Calculated properties

* ordered Sc₁.₅In₀.₅N (space group P6₃/mmc, no. 194), As_N center, on 1 of 12 sublattice sites: r2SCAN lattice constant a 3.285 Å, lattice constant c 20.16 Å, mean distance from the doped site to its 6 nearest neighbours 2.511 Å, change in volume per atom 3.736 %
* TaRuCoPt (space group Pmmm, no. 47), Rh_Co center, on 1 of 8 sublattice sites: PBEsol lattice constant a 3.733 Å, lattice constant b 3.779 Å, lattice constant c 3.925 Å, mean distance from the doped site to its 12 nearest neighbours 2.723 Å, change in volume per atom 0.760 %
* Cs₂RbI₃ (space group Immm, no. 71): HSE06 lattice constant a 5.437 Å, lattice constant b 7.718 Å, lattice constant c 16.33 Å, density 3.548 g/cm³, mean distance to the nearest neighbour 3.809 Å, shortest distance between two atoms 3.758 Å
* Sr₄N₂BrI (space group R3̄m, no. 166), O_N center, on 1 of 8 sublattice sites: r2SCAN lattice constant a 3.966 Å, lattice constant c 45.03 Å, mean distance from the doped site to its 6 nearest neighbours 2.678 Å, change in volume per atom -0.898 %
* Ba₂SrNBi (space group P4/mmm, no. 123): r2SCAN lattice constant a 5.533 Å, lattice constant c 5.283 Å
* RbKTl2Cl4 (space group P2/m): HSE06 lattice constant a 7.979 Å, lattice constant b 4.605 Å, lattice constant c 7.984 Å
* SrSnO₃ (strontium stannate) (space group Imma, no. 74), Ba_Sr center, on 1 of 6 sublattice sites: r2SCAN lattice constant a 5.752 Å, lattice constant b 8.099 Å, lattice constant c 5.786 Å, mean distance from the doped site to its 5 nearest neighbours 2.751 Å, change in volume per atom 1.085 %
* ZrCo₃Si₂ (space group P6/mmm, no. 191): r2SCAN lattice constant a 4.965 Å, lattice constant c 3.534 Å
* NbMo3S2Se6 (space group P-6m2), As substituting for Se (site 3 of 3), 1 in 18: r2SCAN+D3(BJ) lattice constant a 3.310 Å, lattice constant c 25.36 Å, mean distance from the doped site to its 3 nearest neighbours 2.519 Å, change in volume per atom -0.705 %
* hexagonal gallium telluride (space group P6₃/mmc, no. 194), P_Te center, on 1 of 16 sublattice sites: r2SCAN+D3(BJ) lattice constant a 4.057 Å, lattice constant c 16.61 Å, mean distance from the doped site to its 3 nearest neighbours 2.352 Å, change in volume per atom -2.891 %
* TiMoN (space group I41md): r2SCAN lattice constant a 4.233 Å, lattice constant c 8.042 Å, density 7.273 g/cm³, mean distance to the nearest neighbour 2.068 Å, shortest distance between two atoms 2.059 Å
* Pd₅Ni₃ (space group P4/mmm, no. 123), Co_Ni center (site 2 of 2), x_Co = 8.33%: r2SCAN lattice constant a 2.720 Å, lattice constant c 14.60 Å, mean distance from the doped site to its 12 nearest neighbours 2.646 Å, change in volume per atom 0.364 %
* MgPd₂Au₅ (space group Pbam, no. 55): r2SCAN lattice constant a 5.741 Å, lattice constant b 11.49 Å, lattice constant c 4.044 Å
* Sc₂RuAl₃ (space group P6₃/mmc, no. 194): r2SCAN lattice constant a 5.276 Å, lattice constant c 8.537 Å
* LaZnGa₃ (space group P2₁/m, no. 11): PBEsol lattice constant a 5.667 Å, lattice constant b 5.959 Å, lattice constant c 5.695 Å, density 7.141 g/cm³, mean distance to the nearest neighbour 2.637 Å, β of the conventional cell 91.10 °
* Ba4AgAs (space group P2/m): r2SCAN lattice constant a 7.965 Å, lattice constant b 4.760 Å, lattice constant c 8.289 Å, density 3.868 g/cm³, mean distance to the nearest neighbour 3.254 Å, mean distance from As to its 6 nearest neighbours 3.249 Å
* CoRhF₆ (space group R3̄, no. 148): r2SCAN lattice constant a 4.932 Å, lattice constant c 13.49 Å, density 4.835 g/cm³, mean distance to the nearest neighbour 1.943 Å, shortest distance between two atoms 1.942 Å
* AgZn₂ (space group P6₃/mmc, no. 194): r2SCAN (remark: doubtful: the k-mesh, or the interpolation on it, may be too coarse) lattice constant a 5.087 Å, lattice constant c 8.037 Å
* YAg₆Al₄ (space group P6̄m2, no. 187): r2SCAN lattice constant a 7.378 Å, lattice constant c 4.234 Å
* AlB2-type chromium diboride, Zr_Cr center, on 1 of 8 sublattice sites: r2SCAN lattice constant a 3.004 Å, lattice constant c 3.148 Å, mean distance from the doped site to its 12 nearest neighbours 2.404 Å, change in volume per atom 4.731 %
* CaRuCoSi₂ (space group I4̄m2, no. 119): r2SCAN lattice constant a 4.028 Å, lattice constant c 9.801 Å
* Ba₂ZnN₂ (space group I4/mmm, no. 139): r2SCAN lattice constant a 4.171 Å, lattice constant c 12.94 Å [experiment: a = 4.152, c = 13.055 Å (diffraction)]
* Au₂Ag₃ (space group C2/m, no. 12): r2SCAN lattice constant a 5.056 Å, lattice constant b 14.50 Å, lattice constant c 2.885 Å, density 13.71 g/cm³, mean distance to the nearest neighbour 2.885 Å, mean distance from Au to its 12 nearest neighbours 2.909 Å
* Co₅Sn₇ (space group I4mm, no. 107): r2SCAN lattice constant a 8.213 Å, lattice constant c 6.201 Å
* B2 cobalt aluminide (space group Pm3̄m, no. 221), Cr_Co center, on 1 of 16 sublattice sites: r2SCAN (remark: doubtful) lattice constant a 2.845 Å, mean distance from the doped site to its 8 nearest neighbours 2.537 Å, change in volume per atom 2.288 %
* Ba₃SiO (space group Imma, no. 74), N_Si center, on 1 of 6 sublattice sites: r2SCAN lattice constant a 7.638 Å, lattice constant b 10.65 Å, lattice constant c 7.365 Å, mean distance from the doped site to its 5 nearest neighbours 2.796 Å, change in volume per atom -2.942 %
* PdCu₂In (space group P4/mmm, no. 123), Pt_Cu center, on 1 of 16 sublattice sites: r2SCAN lattice constant a 3.885 Å, lattice constant c 3.890 Å, mean distance from the doped site to its 12 nearest neighbours 2.777 Å, change in volume per atom 0.797 %
* Ti₄CoPt₃Si₄ (space group Pm, no. 6): r2SCAN lattice constant a 6.291 Å, lattice constant b 3.750 Å, lattice constant c 7.253 Å
* Mg₃Cd₄S₄Se₃ (space group P1, no. 1), P_S center (next to 1 Cd and 3 Mg), on 1 of 8 sublattice sites: r2SCAN lattice constant a 4.223 Å, lattice constant b 9.153 Å, lattice constant c 10.25 Å, mean distance from the doped site to its 4 nearest neighbours 2.543 Å, change in volume per atom 0.597 %
* Ag₄Cu₃Al (space group R3m, no. 160): r2SCAN lattice constant a 2.805 Å, lattice constant c 52.76 Å, density 8.996 g/cm³, mean distance to the nearest neighbour 2.650 Å, shortest distance between two atoms 2.512 Å
* NiAs-type SnCu (space group P6₃/mmc, no. 194), As_Cu center, on 1 of 16 sublattice sites: r2SCAN lattice constant a 4.193 Å, lattice constant c 5.010 Å, mean distance from the doped site to its 8 nearest neighbours 2.792 Å, change in volume per atom 2.587 %
* A15 V₃Rh: r2SCAN lattice constant a 4.752 Å, density 7.914 g/cm³, mean distance to the nearest neighbour 2.446 Å, mean distance from Rh to its 12 nearest neighbours 2.657 Å [experiment: a = 4.779 Å (A15)]